{"formula": "PrPt4In", "sg": "F-43m, #216", "xc": "PBEsol", "a-axis length [Å]": 7.572, "ρ [g/cm³]": 15.85, "mean nearest-neighbor separation [Å]": 2.824, "minimum first-shell coordination distance d_min of Pr [Å]": 3.140, "maximum first-shell Pr–neighbour separation r_max [Å]": 3.279}
{"formula": "MgZnO2", "sg": "Cm", "case": "-3% uniaxial strain along [100]", "xc": "PBEsol", "a-axis length [Å]": 11.36, "lattice constant b [Å]": 3.308, "lattice parameter c [Å]": 5.623, "ρ [g/cm³]": 4.310, "mean nearest-neighbor separation [Å]": 1.963, "minimum first-shell coordination distance d_min of O [Å]": 1.957}
{"formula": "In3AlO6", "sg": "R3, #146", "case": "+0.75% strain applied along the [1-100] axis", "xc": "PBEsol", "a-axis length [Å]": 5.363, "lattice parameter c [Å]": 14.04, "ρ [g/cm³]": 6.694, "mean nearest-neighbor separation [Å]": 1.997, "minimum first-shell coordination distance d_min of Al [Å]": 1.914, "maximum first-shell Al–neighbour separation r_max [Å]": 1.989}
{"formula": "La2AlAs3", "sg": "P-6m2, #187", "case": "under 1.5 GPa pressure", "xc": "PBEsol", "a-axis length [Å]": 4.046, "lattice parameter c [Å]": 10.52, "ρ [g/cm³]": 5.896, "mean nearest-neighbor separation [Å]": 2.882, "minimum first-shell coordination distance d_min of La [Å]": 2.992, "maximum first-shell La–neighbour separation r_max [Å]": 3.342}
{"formula": "Rb2Mn3SnO9", "sg": "P6_3/m, #176", "xc": "PBE+U", "a-axis length [Å]": 7.454, "lattice parameter c [Å]": 10.55}
{"formula": "HfTaN2", "sg": "P-6m2", "case": "at 6 GPa", "xc": "PBEsol", "a-axis length [Å]": 2.997, "lattice parameter c [Å]": 5.478, "ρ [g/cm³]": 15.09, "mean nearest-neighbor separation [Å]": 2.194, "minimum first-shell coordination distance d_min of Hf [Å]": 2.234, "maximum first-shell Hf–neighbour separation r_max [Å]": 2.234}
{"formula": "hafnium titanate (HfTiO4)", "sg": "Pmmn, #59", "case": "under 8 GPa pressure", "xc": "PBEsol", "a-axis length [Å]": 3.420, "lattice constant b [Å]": 3.450, "lattice parameter c [Å]": 10.02, "ρ [g/cm³]": 8.157, "mean nearest-neighbor separation [Å]": 1.970, "lab value": "HfTiO4 (Pbcn) at ambient pressure: density 7.21 g/cm³"}
{"formula": "MnPdTe2", "sg": "P-3m1, #164", "case": "-0.5% strain applied along the [0001] axis", "xc": "PBEsol", "a-axis length [Å]": 4.136, "lattice parameter c [Å]": 5.664, "ρ [g/cm³]": 8.245, "mean nearest-neighbor separation [Å]": 2.769, "minimum first-shell coordination distance d_min of Mn [Å]": 2.762, "maximum first-shell Mn–neighbour separation r_max [Å]": 2.832}
{"formula": "Cu2Al3", "sg": "P-3m1", "case": "+0.8% biaxial strain in the (0001) plane", "xc": "PBE", "a-axis length [Å]": 4.175, "lattice parameter c [Å]": 5.028, "ρ [g/cm³]": 4.551, "mean nearest-neighbor separation [Å]": 2.478, "minimum first-shell coordination distance d_min of Cu [Å]": 2.463, "maximum first-shell Cu–neighbour separation r_max [Å]": 2.892, "lab value": "unstrained Cu2Al3 (P-3m1): a = 4.106, c = 5.094 Å (powder)"}
{"formula": "Zn2HfSnO6", "sg": "P2_1/c, #14", "case": "(010)-plane biaxial strain: -3%", "xc": "PBEsol", "a-axis length [Å]": 5.147, "lattice constant b [Å]": 5.482, "lattice parameter c [Å]": 9.151, "ρ [g/cm³]": 8.130, "mean nearest-neighbor separation [Å]": 2.012, "minimum first-shell coordination distance d_min of Sn [Å]": 2.041}
{"formula": "Pt10In2CS", "sg": "Pmmm, #47", "case": "under 6 GPa pressure", "xc": "PBE", "a-axis length [Å]": 4.069, "lattice constant b [Å]": 6.982, "lattice parameter c [Å]": 7.548, "ρ [g/cm³]": 17.23, "mean nearest-neighbor separation [Å]": 2.477, "minimum first-shell coordination distance d_min of In [Å]": 2.757}
{"formula": "La2AuCoSb4", "sg": "P-4m2, #115", "case": "(001)-plane biaxial strain: -1.5%", "xc": "LDA", "a-axis length [Å]": 4.275, "lattice parameter c [Å]": 10.40, "ρ [g/cm³]": 8.919, "mean nearest-neighbor separation [Å]": 2.891, "minimum first-shell coordination distance d_min of Sb [Å]": 2.676, "maximum first-shell Sb–neighbour separation r_max [Å]": 3.341}
{"formula": "aluminium nitride (AlN)", "sg": "F-43m, #216", "xc": "PBEsol", "a-axis length [Å]": 4.388, "ρ [g/cm³]": 3.223, "mean nearest-neighbor separation [Å]": 1.900, "shortest interatomic distance involving Al [Å]": 1.900, "lab value": "a = 4.38 Å (zincblende, metastable polytype); AlN (wurtzite, P63mc): density 3.26 g/cm³ (300 K)"}
{"formula": "In3P2As", "sg": "Imm2, #44", "case": "+1.5% strain applied along the [100] axis", "xc": "PBE", "a-axis length [Å]": 4.333, "lattice constant b [Å]": 12.80, "lattice parameter c [Å]": 5.982, "ρ [g/cm³]": 4.818, "mean nearest-neighbor separation [Å]": 2.598, "minimum first-shell coordination distance d_min of P [Å]": 2.583}
{"formula": "titanium(III) bromide (TiBr3)", "case": "nanosheet, uniaxial ε = +0.75% along the shortest lattice translation", "xc": "PBEsol", "a-axis length [Å]": 6.268, "lattice constant b [Å]": 10.91, "mean nearest-neighbor separation [Å]": 2.527, "distance between the outermost atomic planes [Å]": 3.074, "minimum first-shell coordination distance d_min of Br [Å]": 2.509, "maximum first-shell Br–neighbour separation r_max [Å]": 2.583}
{"formula": "K2Mn2Sn2O7", "sg": "P-31m", "xc": "PBE+U", "a-axis length [Å]": 5.624, "lattice parameter c [Å]": 7.245}